First-principles data

As measured, BaS3 (P-421m) has a band gap of 2.51 eV (nanostructure, diffuse reflectance). hybrid DFT (HSE06) predicts that tetragonal BaS3 (space group P-42_1m) has a calculated band gap of 2.5 eV.